First-principles data

Task: estimate the r2SCAN meta-GGA result for strontium dialuminate (SrAl4O7) in C2/c, monoclinic.
Answer: rigidity modulus 53 GPa and E 137 GPa

Task: estimate the r2SCAN meta-GGA result for Al2Ge3O9 in P321, trigonal.
Answer: ρ_calc 3.64 g/cm3, decomposition energy (negative if stable) 30 meV/atom and cohesion energy 5.50 eV per atom

Task: estimate the r2SCAN+rVV10 result for KSbF5 in P1, triclinic.
Answer: ΔEf -2.76 eV per atom

Q: What does r2SCAN meta-GGA give for a (001) slab of sodium metaniobate (NaNbO3) in Pnma, orthorhombic?
A: The surface energy σ is 1.03 J/m^2.

Task: estimate the r2SCAN+rVV10 result for MoTe3O12 in P21.
Answer: total magnetic moment per atom 0.00 μB per atom

Task: estimate the HSE06 hybrid DFT result for K2ZrO3 in Pnma.
Answer: theoretical minimum direct band gap 5.28 eV

Task: estimate the r2SCAN meta-GGA result for PtGaSn in F-43m, cubic.
Answer: total magnetic moment per atom 0.00 μB per atom

Task: estimate the r2SCAN meta-GGA result for Ba2Ti5HO9 in P4/mmm, tetragonal.
Answer: ΔEf -3.00 eV per atom

Task: estimate the r2SCAN+rVV10 result for Ac2MgSiN4 in Pnma, orthorhombic.
Answer: ρ_calc 7.91 g/cm3, decomposition energy (negative if stable) 38 meV/atom and cohesion energy 5.62 eV per atom

Q: What does r2SCAN0 give for Er6MnAl5O18 in P21, monoclinic (remark: 4f moments left out; the magnetic order is undecided)?
A: The maximum on-site magnetic moment is 3.32 μ_B, the magnetic polarization J is 0.16 T and the ferromagnetic stabilization energy relative to the lowest competing magnetic order is 0.0 meV per magnetic atom.

Task: estimate the r2SCAN meta-GGA result for Ru2NbO6 in Pmmn.
Answer: mean atomic volume 11.0 Å³ per atom

Task: estimate the a hybrid's calculation of manganese's light (HSE06 ΔSCF on r2SCAN+U's structure, scaled to measurement) result for ZnInBr3 in Pnma, orthorhombic.
Answer: emission energy Eem of Mn²⁺ 1.89 eV

Q: What does r2SCAN meta-GGA give for Sr2CuRuO6 in P4/mbm, tetragonal?
A: The total magnetic moment per atom is 0.00 μB per atom.

Task: estimate the r2SCAN meta-GGA result for Sc2TiO5 in C2/c, monoclinic.
Answer: mean atomic volume 11.4 Å³ per atom

Q: What does r2SCAN meta-GGA give for CaO3 in Aea2, orthorhombic?
A: The bulk modulus B0 is 81 GPa.

Task: estimate the r2SCAN meta-GGA result for the (01-1) surface of Mg15BeSnSi15As32 in P1.
Answer: surface energy σ 0.75 J/m^2